Calculated properties

orthorhombic Ga6Mn5(001) surface (Immm), 17.7 Å thick by HSE06 → net magnetic moment μ 1.71 Bohr magnetons per atom
VRuCoGa (F-43m) by PBEsol → net magnetic moment μ 0.24 Bohr magnetons per atom [lab value: VRuCoGa (alloy, Pm-3m): saturation moment per atom = 0.21 μB (5 K, VSM magnetisation isotherm up to 40 kOe)]
orthorhombic BaO5RhSr2(010) surface (Immm), 11.9 Å thick by r²SCAN+D3(BJ)-ATM → net magnetic moment μ 0.11 Bohr magnetons per atom
monoclinic Al6Co2Ni3Pt(100) surface (P2/m), 12.2 Å thick by r2SCAN → net magnetic moment μ 0.18 Bohr magnetons per atom
U3O8 (Cmmm), (100) surface, 3.5 Å film by HSE06 → net magnetic moment μ 0.18 Bohr magnetons per atom
AgHf, slab cut parallel to the (001) plane, approx. thickness 13 Å, Ti instead of the outermost Hf by PBEsol → net magnetic moment μ 0.33 Bohr magnetons per atom
tetragonal InNp2Pt2(100) surface (P4/mbm), 7.6 Å thick by r2SCAN → net magnetic moment μ 1.66 Bohr magnetons per atom
Sm2O3 (P-3m1) by PBEsol+SOC → net magnetic moment μ 1.98 Bohr magnetons per atom
Fe5Ni (C2/m), (010) surface, 14.6 Å film by r2SCAN (remark: not the ground state) → net magnetic moment μ 2.36 Bohr magnetons per atom
cubic CoGaMnRu(110) surface (F-43m), 4.1 Å thick by HISS → net magnetic moment μ 1.90 Bohr magnetons per atom
trigonal CsF6FeGa(11-20) surface (P312), 5.4 Å thick by LDA → net magnetic moment μ 0.44 Bohr magnetons per atom
rhombohedral CoCu3Pt3(11-20) surface (R3m), 6.6 Å thick by LDA → net magnetic moment μ 0.25 Bohr magnetons per atom
tetragonal As2Ba2Mn3O2(100) surface (I4/mmm), 3.9 Å thick by HSE03 (remark: not the ground state) → net magnetic moment μ 1.53 Bohr magnetons per atom
monoclinic Ge3Ni2O8(110) surface (C2/m), 14.6 Å thick by r2SCAN → net magnetic moment μ 0.31 Bohr magnetons per atom
tetragonal Co4Hf5Pd (P4/mmm) by PBEsol → net magnetic moment μ 0.21 Bohr magnetons per atom
tetragonal Au4CoRu4 (I4/mmm) by PBEsol → net magnetic moment μ 0.36 Bohr magnetons per atom